DFT results

With PBE, we obtain for orthorhombic caesium peroxide in #71 (1 GPa) a unit-cell parameter a of 4.335 Å, a unit-cell parameter b of 6.460 Å, a c of 7.551 Å, a theoretical density of 4.677 g/cc, a ⟨dNN⟩ of 2.235 Å and a smallest first-neighbour distance of cesium of 2.956 Å. Measurements on CsO (Immm) at ambient pressure find a density of 4.74 g/cm³ (powder, X-ray density). Measurements on CsO (Immm) find a = 4.322, b = 6.43, c = 7.517 Å (diffraction, on the paper's own axes).